gamma titanium aluminide by DFT-PBE → formation energy per atom -0.41 eV/atom [lab value: formation enthalpy = -72.7 kJ/mol, or -0.377 eV per atom]
ZrSn2S6 (P-31m) by r2SCAN+rVV10 → atomic volume 23.4 Å^3/atom
PrPt4B(0001) surface (P6/mmm) by learned potential, on a structure that it relaxed and DFT didn't → E_ads(C) (MLIP relaxation and energy) 2.20 eV, energy of adsorption of CH3 from a machine-learning force field (MLFF) at the MLFF-relaxed geometry 0.12 eV, MLP-predicted E_ad of C minus that of CH3 on the MLP-relaxed structure 2.07 eV
AlN: AlN with 2 C and 1 H added, structure edc5d4 by PBEsol → E − E_initial -4.25 eV